{"compound": "rutile-type CaBr₂", "space_group": "No. 136", "method": "PBE+D3(BJ)", "E − E(Pnnm) [meV atom⁻¹]": 7.76}
{"compound": "CdGaS2Cl", "space_group": "P2/m", "method": "MS2", "calculated energy gap [eV]": 1.1}
{"compound": "GaB₅N₆", "space_group": "No. 189", "method": "GFN1-xTB (tight binding)", "remark": "doubtful: it relaxed to a cell whose proportions differ from the given one's by over 8%", "average electron effective mass [m_0]": 1.24}
{"compound": "Y2Co2O3S3", "space_group": "P-4m2", "method": "rSCAN", "net spin moment [Bohr magnetons per atom]": 0.2}
{"compound": "FeCoC₂O₆", "space_group": "No. 148", "method": "LDA", "volume per atom [Å³ per atom]": 9}
{"compound": "Ni2In3", "space_group": "P-3m1", "system": "-1% biaxial strain in the (0001) plane", "method": "PET-OMat-S (machine-learned potential)", "volume per atom [Å³ per atom]": 18, "observed": "unstrained Ni2In3 (P-3m1): volume 17.65 Å³/atom (diffraction)"}
{"compound": "Tl2TeCl6", "space_group": "Fm-3m", "system": "-2% uniaxial strain along [001]", "method": "LDA", "average electron effective mass [m_0]": 0.42}
{"compound": "NaLaSn2O6", "space_group": "I-42m", "method": "GGA-PBEsol", "cell parameter a [Å]": 5.603, "lattice constant c [Å]": 8.202, "volumetric mass density [g/cc]": 6.390, "mean nearest-neighbour distance [Å]": 2.143}
{"compound": "RhPt2", "space_group": "P-3m1", "system": "+2.25% biaxial strain in the (0001) plane", "method": "GGA-PBE", "volume per atom [Å³ per atom]": 15}
{"compound": "Bi4S3Te3", "space_group": "Cm", "system": "+2.4% biaxial strain in the (100) plane, other dimensions held", "method": "PBE+D3(BJ)", "mean nearest-neighbour distance [Å]": 2.940, "minimum first-shell distance around Bi [Å]": 2.767, "distance from bismuth to the furthest atom in its first coordination sphere [Å]": 3.316}
{"compound": "GeSi₃O₈", "space_group": "No. 65", "system": "+1.5% equibiaxial strain in (001)", "method": "GGA-PBEsol", "hole effective mass (harmonic mean over directions) [m_0]": 1.299, "mean in-plane normal stress in the tension-positive convention [GPa]": 6.454}
{"compound": "BeLu₂P₂S", "space_group": "No. 187", "method": "GGA-PBE", "formation energy [eV/atom]": -1.0}
{"compound": "Ti4PtNi3Si4", "space_group": "Pm", "system": "+1.2% biaxial strain in the (001) plane", "method": "r²SCAN", "volume per atom [Å³ per atom]": 14}
{"compound": "Zr₂Nb₃C₂N₃", "space_group": "No. 107", "system": "-1.5% equibiaxial strain in (100)", "method": "r²SCAN", "volume per atom [Å³ per atom]": 11}
{"compound": "Na₂SiO₃", "space_group": "No. 36", "system": "-1.2% equibiaxial strain in (010)", "method": "GGA-PBEsol", "calculated energy gap [eV]": 3.9}
{"compound": "HFeO₂", "space_group": "No. 2", "method": "revTPSS", "remark": "doubtful", "hole effective mass (harmonic mean over directions) [m_0]": 2.567}
{"compound": "Pb2WMoO8", "space_group": "I-4", "system": "+1.5% biaxial strain in the (100) plane", "method": "GGA-PBE", "calculated min. direct gap [eV]": 3.094}
{"compound": "CoVO4", "space_group": "Cmmm", "system": "+1% biaxial strain in the (010) plane", "method": "GGA-PBEsol", "distance from vanadium to the furthest atom in its first coordination sphere [Å]": 1.895, "ε_zz (z normal to the (010) plane) [%]": -0.429}
{"compound": "LaYO3", "space_group": "P3m1", "system": "+1.2% biaxial strain in the (0001) plane", "method": "GGA-PBE", "lowest zone-center optical phonon frequency (negative if imaginary) [cm^-1]": 112.5, "mean high-frequency relative permittivity": 4.627, "mean long-wavelength refractive index": 2.151, "extraordinary minus ordinary refractive index": -0.036}
{"compound": "θ-Fe₃C", "method": "r²SCAN", "formation energy [eV/atom]": 0.1, "observed": "formation enthalpy 25.1 kJ/mol (298 K)"}
{"compound": "Ge₃Si₃N₈", "space_group": "No. 6", "system": "uniaxially strained by -0.75% along [010]", "method": "LDA", "remark": "doubtful", "hole effective mass (harmonic mean over directions) [m_0]": 1.234}
{"compound": "MoTe2", "system": "sheet, +3% biaxial strain in its plane", "method": "r²SCAN", "E(ε) − E(0) [meV atom⁻¹]": 23.55, "average in-plane stress (tensile positive) [N/m]": 3.178}
{"compound": "HfTi₂NbSi₄", "space_group": "No. 47", "system": "+2.4% equibiaxial strain in (001)", "method": "r²SCAN", "distance from niobium to the furthest atom in its first coordination sphere [Å]": 2.968, "ε_zz (z normal to the (001) plane) [%]": -2.233}
{"compound": "TiCoZn₂", "space_group": "No. 225", "system": "lattice parameters set to TiPdZn₂ values", "method": "GGA-PBEsol", "density of states within about 0.2 eV of the Fermi energy [states/eV per atom]": 0.625, "mean magnitude of the group velocity on the Fermi surface [10⁵ m/s]": 3.246, "maximum spin magnetic moment on a single atom [μ_B]": 0.000}